Simulation summary

## hexagonal CuNa2LiSe2 in P-6m2
PET-OMat-S (machine-learned potential) results
volume: 20.5 Å³ per atom

## ZrTi2PdSi4 in Pmmm
DFT (r2SCAN) results
volume: 15.2 Å³ per atom

## cubic ZnNi4Zr in F-43m, -0.8% strain applied along the [001] axis
DFT-LDA results
volume: 12.0 Å³ per atom

## baddeleyite-type TiO2 in P21/c
MACE-MPA-0 (machine-learned potential) results
volume: 10.0 Å³ per atom
measured: volume 8.68 Å³/atom (diffraction)

## cubic Fe in Fm-3m
DFT (PBEsol) results
remark: doubtful
volume: 9.8 Å³ per atom
measured: Fe (Im-3m): volume 11.78 Å³/atom (diffraction)

## hcp Ag, (0001)-plane biaxial strain: -1.5%
DFT (PBEsol) results
volume: 16.4 Å³ per atom
measured: unstrained Ag (P63/mmc): volume 17.81 Å³/atom (diffraction)

## monoclinic CuLi3B4C4 in P2/m
DFT (PBE) results
volume: 8.1 Å³ per atom

## tetragonal TiZrPbSrO6 in I-4
DFT (PBE) results
volume: 13.3 Å³ per atom

## tetragonal ordered Hg0.75Cd0.25S0.5Te0.5 in P4/mmm, under 1.5 GPa pressure
DFT (PBE) results
volume: 25.0 Å³ per atom

## AlGaMgSe4 in R3m
DFT (r2SCAN) results
volume: 23.9 Å³ per atom

## orthorhombic tridymite (SiO2) in C2221, +0.8% strain applied along the [100] axis
DFT (r2SCAN) results
volume: 15.0 Å³ per atom
measured: unstrained SiO2 (C2221): volume 15.08 Å³/atom (diffraction)

## Sc in Fm-3m
PET-OMat-S (machine-learned potential) results
volume: 24.7 Å³ per atom
measured: volume 23.41 Å³/atom (diffraction)

## orthorhombic CuBa2Tl2O6 in Cmce, (001)-plane biaxial strain: -2.4%
PET-MAD-S 1.6 (machine-learned potential) results
volume: 15.5 Å³ per atom
measured: unstrained CuBa2Tl2O6 (Cmce): volume 15.87 Å³/atom (diffraction)

## orthorhombic W2Ta in Fmmm
SevenNet-0 (machine-learned potential) results
volume: 16.8 Å³ per atom

## rhombohedral ordered InP0.5Sb0.5 in R3m
CHGNet 0.3.0 (machine-learned potential) results
volume: 30.7 Å³ per atom

## WMoN2 in Imm2, -1% uniaxial strain along [100]
SevenNet-l3i5 (machine-learned potential) results
volume: 10.2 Å³ per atom

## MnCuAlSn in P4mm, +3.6% biaxial strain in the (001) plane
DFT (PBEsol) results
volume: 15.1 Å³ per atom

## CaF2-type Ga2Pt
DFT (PBEsol) results
volume: 17.4 Å³ per atom
measured: volume 17.21 Å³/atom (diffraction)

## orthorhombic AgPtMo2 in Pmm2
DFT-LDA results
volume: 15.0 Å³ per atom

## 10H-SiC in P3m1
AM05 results
volume: 10.3 Å³ per atom
measured: volume 10.34 Å³/atom (diffraction)

## cubic AuNa in Fd-3m
DFT (PBE) results
volume: 20.5 Å³ per atom

## hexagonal ordered GaSe0.5S0.5 in P-6m2, (0001)-plane biaxial strain: -1.2%
r2SCAN+rVV10 results
volume: 22.6 Å³ per atom

## Ir2Ni2SiGe3 in Pm, at 16 GPa
AM05 results
volume: 12.9 Å³ per atom

## Nb2CN in P4/mmm, +1% biaxial strain in the (001) plane
DFT (PBEsol) results
volume: 10.9 Å³ per atom

## monoclinic SiBr4 in P21/c, (100)-plane biaxial strain: +1%
rev-vdW-DF2 results
volume: 33.2 Å³ per atom
measured: unstrained SiBr4 (P21/c): volume 33.91 Å³/atom (147 K, diffraction)

## orthorhombic NiFeGe2 in Pmc21
DFT (PBE) results
volume: 13.6 Å³ per atom

## trigonal ScYN2 in P3m1, (0001)-plane biaxial strain: -1%
DFT (PBEsol) results
volume: 12.5 Å³ per atom

## trigonal ordered AlP0.5As0.5 in P3m1
DFT (r2SCAN) results
volume: 21.6 Å³ per atom

## SnGeSe4 in I-4
DFT (r2SCAN) results
volume: 30.3 Å³ per atom

## trigonal Si2CGe in P3m1
PET-OMat-S (machine-learned potential) results
volume: 15.3 Å³ per atom

## monoclinic ordered Hf0.5Zr0.5SSe in Cm, +2.25% strain applied along the [001] axis
PBE+D3(BJ) results
volume: 23.3 Å³ per atom

## orthorhombic ordered In0.2Ga0.4Al0.4P in Imm2
SevenNet-l3i5 (machine-learned potential) results
volume: 21.8 Å³ per atom